Computed values

Formula & Space group & Functional & Result & measured \\
\hline
Ag2P2O7 & C2/m & r²SCAN & band-gap shift per unit pressure -4.1 meV/GPa; calculated bandgap volume deformation potential αV 0.29 eV; calculated volume deformation potential of the minimum direct band gap 0.09 eV; logarithmic derivative of the magnetic moment with respect to volume -0.14; bulk modulus under hydrostatic loading 72.1 GPa & - \\
Li4Al3Ge3O12I sodalite & - & r²SCAN & band-gap shift per unit pressure 60.3 meV/GPa; calculated bandgap volume deformation potential αV -3.45 eV; calculated volume deformation potential of the minimum direct band gap -3.55 eV; bulk modulus under hydrostatic loading 57.3 GPa & - \\
GaCrSe3 & Pnma & r²SCAN & band-gap shift per unit pressure 7.0 meV/GPa; calculated bandgap volume deformation potential αV -0.24 eV; calculated volume deformation potential of the minimum direct band gap -0.22 eV; logarithmic derivative of the magnetic moment with respect to volume 0.33; bulk modulus under hydrostatic loading 34.7 GPa & - \\
BiTiBO5 & C2/c & r²SCAN & band-gap shift per unit pressure -4.1 meV/GPa; calculated bandgap volume deformation potential αV 0.70 eV; calculated volume deformation potential of the minimum direct band gap 0.63 eV; bulk modulus under hydrostatic loading 173 GPa & - \\
Sr2TaVO6 & I4/m & r2SCAN+U & band-gap shift per unit pressure -13.3 meV/GPa; calculated bandgap volume deformation potential αV 2.29 eV; calculated volume deformation potential of the minimum direct band gap 1.72 eV; logarithmic derivative of the magnetic moment with respect to volume 0.30; bulk modulus under hydrostatic loading 173 GPa & - \\
CuPS4 & C2/c & r2SCAN+rVV10 & band-gap shift per unit pressure -110 meV/GPa; calculated bandgap volume deformation potential αV 1.23 eV; calculated volume deformation potential of the minimum direct band gap 0.48 eV; bulk modulus under hydrostatic loading 11.1 GPa & - \\
Fr2RbInF6 & Fm-3m & r²SCAN & band-gap shift per unit pressure 80.3 meV/GPa; calculated bandgap volume deformation potential αV -2.80 eV; calculated volume deformation potential of the minimum direct band gap -4.85 eV; bulk modulus under hydrostatic loading 34.8 GPa & - \\
AsS2 & C2 & r2SCAN+rVV10 & band-gap shift per unit pressure -98.6 meV/GPa; calculated bandgap volume deformation potential αV 1.48 eV; calculated volume deformation potential of the minimum direct band gap 1.63 eV; bulk modulus under hydrostatic loading 15.0 GPa & - \\
La3YCu2O8 & P4mm & r²SCAN & band-gap shift per unit pressure 1.0 meV/GPa; calculated bandgap volume deformation potential αV -0.14 eV; calculated volume deformation potential of the minimum direct band gap -0.12 eV; logarithmic derivative of the magnetic moment with respect to volume 0.14; bulk modulus under hydrostatic loading 142 GPa & - \\
GdLu7O12 & I212121 & r²SCAN & band-gap shift per unit pressure 12.0 meV/GPa; calculated bandgap volume deformation potential αV -1.93 eV; calculated volume deformation potential of the minimum direct band gap -2.16 eV; logarithmic derivative of the magnetic moment with respect to volume 0.02; bulk modulus under hydrostatic loading 160 GPa & - \\
κ-AlF3 & - & r²SCAN & band-gap shift per unit pressure 56.5 meV/GPa; calculated bandgap volume deformation potential αV -6.75 eV; calculated volume deformation potential of the minimum direct band gap -6.25 eV; bulk modulus under hydrostatic loading 119 GPa & AlF3 (R-3c): bulk modulus 53.06 GPa (powder, 295 K, diamond-anvil X-ray diffraction) \\
CdBeSe2 & Cm & r²SCAN & band-gap shift per unit pressure 42.8 meV/GPa; calculated bandgap volume deformation potential αV -2.66 eV; calculated volume deformation potential of the minimum direct band gap -2.66 eV; bulk modulus under hydrostatic loading 62.2 GPa & - \\
Na2SrMnV2O8 & P21/c & r2SCAN+U & band-gap shift per unit pressure -78.0 meV/GPa; calculated bandgap volume deformation potential αV 5.57 eV; calculated volume deformation potential of the minimum direct band gap 5.47 eV; logarithmic derivative of the magnetic moment with respect to volume -0.03; bulk modulus under hydrostatic loading 71.4 GPa & - \\
Sr3CuRhO6 & C2/c & r²SCAN & band-gap shift per unit pressure -0.8 meV/GPa; calculated bandgap volume deformation potential αV 0.08 eV; calculated volume deformation potential of the minimum direct band gap 0.35 eV; logarithmic derivative of the magnetic moment with respect to volume 0.42; bulk modulus under hydrostatic loading 109 GPa & - \\
Cu3O3F & P-1 & r²SCAN & band-gap shift per unit pressure 12.7 meV/GPa; calculated bandgap volume deformation potential αV -1.21 eV; calculated volume deformation potential of the minimum direct band gap -1.20 eV; logarithmic derivative of the magnetic moment with respect to volume -0.69; bulk modulus under hydrostatic loading 95.4 GPa & - \\
Sr2CuF7 & C2/c & r²SCAN & band-gap shift per unit pressure -4.7 meV/GPa; calculated bandgap volume deformation potential αV 0.16 eV; calculated volume deformation potential of the minimum direct band gap 0.48 eV; bulk modulus under hydrostatic loading 33.6 GPa & - \\